Calculated properties

* hexagonal ZrNi6Si6 (space group No. 191), -0.75% uniaxial strain along [0001]: DFT-LDA density of states within about 0.4 eV of the Fermi level 0.554 states/eV per atom
* Sc2Mo4Al3C3 (space group Cmcm), -0.8% biaxial strain in the (001) plane: DFT-LDA density of states within about 0.4 eV of the Fermi level 0.558 states/eV per atom
* monoclinic ReMoO5 (space group No. 9), at 2 GPa: DFT (PBE) (remark: doubtful: the average over energy may be far from the value at the Fermi level itself, and can even change the other way) density of states within about 0.4 eV of the Fermi level 0.366 states/eV per atom
* klockmannite CuSe (space group P63/mmc), +1.5% biaxial strain in the (0001) plane, other dimensions held: DFT (PBEsol) density of states within about 0.4 eV of the Fermi level 0.366 states/eV per atom
* cubic gold dioxide (space group No. 227): DFT (PBEsol) (remark: doubtful) density of states within about 0.4 eV of the Fermi level 0.937 states/eV per atom
* hexagonal WMo3C4 (space group No. 194), +2.4% biaxial strain in the (0001) plane, other dimensions held: SCAN density of states within about 0.4 eV of the Fermi level 0.365 states/eV per atom
* tetragonal MoAl2 (space group No. 141): DFT (PBE) density of states within about 0.4 eV of the Fermi level 0.786 states/eV per atom
* orthorhombic Mo5B6 (space group No. 65), +1.5% biaxial strain in the (001) plane: DFT (r2SCAN) density of states within about 0.4 eV of the Fermi level 0.374 states/eV per atom
* orthorhombic WIrO4 (space group No. 47), -0.5% uniaxial strain along [100]: vdW-DF-cx density of states within about 0.4 eV of the Fermi level 0.472 states/eV per atom
* orthorhombic VCr2O6 (space group No. 65): DFT (PBEsol) density of states within about 0.4 eV of the Fermi level 0.407 states/eV per atom, spin polarisation near the Fermi level 84.68 %, largest spin moment on one atom 2.250 μB, energy relative to the P42/mnm order 1.827 meV/atom
* Cu12AlZnBi2 (space group P-6m2), -2.4% uniaxial strain along [11-20], other dimensions held: DFT (r2SCAN) density of states within about 0.4 eV of the Fermi level 0.297 states/eV per atom
* Pt6Au5Zn (space group P-6m2): DFT (PBEsol) density of states within about 0.4 eV of the Fermi level 0.533 states/eV per atom
* orthorhombic Au2CuInSn4 (space group No. 31): DFT (PBEsol) density of states within about 0.4 eV of the Fermi level 0.392 states/eV per atom
* W3SnS8 (space group P-6m2): DFT-LDA density of states within about 0.4 eV of the Fermi level 0.096 states/eV per atom
* orthorhombic In5AlAs6 (space group No. 71), on the lattice of In5AlSb6: TPSS density of states within about 0.4 eV of the Fermi level 0.464 states/eV per atom
* cubic K3W4O12 (space group No. 229), at 4 GPa: DFT-LDA density of states within about 0.4 eV of the Fermi level 0.167 states/eV per atom
* orthorhombic CoPt3Ni2Cu6 (space group No. 25), +1.2% biaxial strain in the (100) plane: DFT (PBEsol) density of states within about 0.4 eV of the Fermi level 0.820 states/eV per atom, spin polarisation near the Fermi level -22.31 %, largest spin moment on one atom 1.616 μB, energy relative to the unstrained cell 3.275 meV/atom, mean in-plane stress, positive in tension 3.826 GPa
* trigonal CuCo (space group No. 164): PW91 density of states within about 0.4 eV of the Fermi level 0.709 states/eV per atom, largest spin moment on one atom 1.607 μB
* orthorhombic molybdenum digermanide, +2% uniaxial strain along [001]: DFT (r2SCAN) density of states within about 0.4 eV of the Fermi level 0.132 states/eV per atom, energy relative to the unstrained cell 5.996 meV/atom, uniaxial stress, positive in tension 6.163 GPa
* Fe5B2Si (space group I4/mcm), +1.5% uniaxial strain along [001]: DFT (PBEsol) density of states within about 0.4 eV of the Fermi level 0.858 states/eV per atom, spin polarisation near the Fermi level -40.49 %, largest spin moment on one atom 2.103 μB
* orthorhombic Ti2NbCo8Cu (space group No. 25): DFT (PBEsol) density of states within about 0.4 eV of the Fermi level 1.345 states/eV per atom
* rhombohedral Mn3SnN (space group No. 166), +2.4% biaxial strain in the (0001) plane: PW91 density of states within about 0.4 eV of the Fermi level 0.669 states/eV per atom, largest spin moment on one atom 2.642 μB [experiment: unstrained Mn3SnN (Pm-3m): ordered moment 2.5 μB (powder, for Mn, 250 K, neutron diffraction)]
* rhombohedral Ti3W3Ru7 (space group No. 160), +2.4% biaxial strain in the (0001) plane, other dimensions held: DFT (PBEsol) density of states within about 0.4 eV of the Fermi level 1.252 states/eV per atom, energy relative to the unstrained cell 28.69 meV/atom, mean in-plane stress, positive in tension 12.62 GPa
* monoclinic Ta2ZrCN2 (space group No. 8): vdW-DF density of states within about 0.4 eV of the Fermi level 0.427 states/eV per atom
* orthorhombic Au4In7Sb (space group No. 38), at 4 GPa: DFT (PBEsol) density of states within about 0.4 eV of the Fermi level 0.311 states/eV per atom
* spinel FeCr2S4 (space group Fd-3m), -0.5% biaxial strain in the (001) plane: DFT (PBE) (remark: not the ground state; doubtful) density of states within about 0.4 eV of the Fermi level 0.652 states/eV per atom, spin polarisation near the Fermi level -38.81 %
* orthorhombic RuMnO4 (space group No. 47): DFT (r2SCAN) density of states within about 0.4 eV of the Fermi level 0.318 states/eV per atom, spin polarisation near the Fermi level 6.99 %, largest spin moment on one atom 2.848 μB
* monoclinic Sr3CdFe2O6 (space group No. 12): PW91 density of states within about 0.4 eV of the Fermi level 0.293 states/eV per atom, spin polarisation near the Fermi level -54.52 %, largest spin moment on one atom 3.096 μB
* monoclinic ZrTiSn2S8 (space group No. 10), +1.6% biaxial strain in the (001) plane: PBE+D3(BJ) density of states within about 0.4 eV of the Fermi level 0.177 states/eV per atom, energy relative to the unstrained cell 4.448 meV/atom, mean in-plane stress, positive in tension 2.149 GPa
* monoclinic TaSnPt2S8 (space group No. 10), on the lattice of TaSnPt2Se8: rev-vdW-DF2 density of states within about 0.4 eV of the Fermi level 0.485 states/eV per atom
* orthorhombic NbMo3S8 (space group No. 25), +4.5% uniaxial strain along [001]: PBE+D3(BJ) density of states within about 0.4 eV of the Fermi level 0.235 states/eV per atom, energy relative to the unstrained cell 20.57 meV/atom, uniaxial stress, positive in tension 8.336 GPa
* tetragonal ferrous oxide (space group No. 119), at 6 GPa: MS2 density of states within about 0.4 eV of the Fermi level 0.628 states/eV per atom, largest spin moment on one atom 1.517 μB [experiment: FeO (Fm-3m): ordered moment 4.03 μB (for Fe, for the composition Fe₀.₉₉O, at 8 K, by neutron diffraction, on a powder)]